MgCu2SiSe4 in Pmn21, +6.75% shear strain between [010] and [100] by vdW-DF3-opt1 => theoretical E_g (direct) 0.761 eV
monoclinic ordered MgS0.8Se0.2 in C2/m, no. 12 by r2SCAN+rVV10 => theoretical E_g (direct) 3.161 eV
monoclinic RbHI2 in C2/c, no. 15 by HSE06 hybrid DFT => theoretical E_g (direct) 5.058 eV
rhombohedral ordered In0.2Al0.8N in R-3m, no. 166, external pressure of 4 GPa by DFT-LDA => theoretical E_g (direct) 3.585 eV [observed: In0.2Al0.8N (alloy, P63mc): band gap 4.24 eV (film, along c, 300 K, spectroscopic ellipsometry)]
orthorhombic BeSiAs2 in Pna21, no. 33 by GLLB-SC => theoretical E_g (direct) 1.801 eV
monoclinic Na2LaScSeS3 in Pm, no. 6, (010) plane strained biaxially by -1% by HSE06 hybrid DFT => theoretical E_g (direct) 2.816 eV, E_strained − E_unstrained 1.381 meV atom⁻¹, average in-plane normal stress (+ tensile, − compressive) -0.951 GPa
hexagonal ordered Ba0.5Ca0.5Se in P63/mmc, no. 194, fixed BaCaS2 cell by N12 => theoretical E_g (direct) 2.256 eV
tetragonal Cs2NaNbSe4 in I-42m, no. 121 by HSE06 hybrid DFT => theoretical E_g (direct) 2.616 eV
BaSiF6 in R-3m, +2% uniaxial strain along [0001] by HSE06 hybrid DFT => theoretical E_g (direct) 9.925 eV, E_strained − E_unstrained 1.561 meV atom⁻¹, stress along the uniaxial loading direction (positive for tension) 1.797 GPa
La2Br4ICl in Amm2, at 4 GPa by DD-RSH-CAM+SOC => theoretical E_g (direct) 3.802 eV
BeCu2GeTe4 in I-42m by HSE06 hybrid DFT (remark: doubtful) => theoretical E_g (direct) 0.412 eV
trigonal HfZr2S2Se4 in P3m1, no. 156, (0001) plane strained biaxially by +1.5% by PBE0 => theoretical E_g (direct) 2.400 eV
ZnCdSe2 in Cm, at 1 GPa by evGW@r2SCAN => theoretical E_g (direct) 2.249 eV [observed: ZnCdSe2 (alloy, F-43m) at ambient pressure: band gap 2.1 eV (experimental value quoted from Adachi's 2009 compilation)]
monoclinic CdPb2I6 in C2/m, no. 12 by MS0 => theoretical E_g (direct) 2.721 eV
monoclinic GaSn3C3N in Pm, no. 6 by BEEF-vdW => theoretical E_g (direct) 0.375 eV
tetragonal ordered Cs0.5Rb0.5LiSe in P4mm, no. 99 by PBE0 => theoretical E_g (direct) 3.958 eV
monoclinic ZnV2O6 in C2, no. 5, (100) plane strained biaxially by +0.75% by DFT (PBEsol) => theoretical E_g (direct) 2.618 eV [observed: unstrained ZnV2O6 (C2/m): smallest direct gap 2.6 eV (powder, diffuse reflectance)]
tetragonal Sr2GeO4 in I4/mmm, no. 139 by HSE06 hybrid DFT => theoretical E_g (direct) 5.020 eV
AlIn3N2PAs in P1, -3% uniaxial strain along [001] by M08-SO => theoretical E_g (direct) 3.005 eV
tetragonal KAg2PSe4 in I-42m, no. 121, fixed KAg2PS4 cell by HSEsol => theoretical E_g (direct) 1.667 eV
orthorhombic LaInO3 in Imma, no. 74 by HSE06 hybrid DFT => theoretical E_g (direct) 4.293 eV
CsNa2LaBr6 in R3 by HSE06 hybrid DFT => theoretical E_g (direct) 5.622 eV
CdPb2S3 in Immm, on the lattice of MgPb2S3 by AM05 => theoretical E_g (direct) 1.100 eV
trigonal La3LuO6 in P3m1, no. 156 by HSE06 hybrid DFT => theoretical E_g (direct) 5.507 eV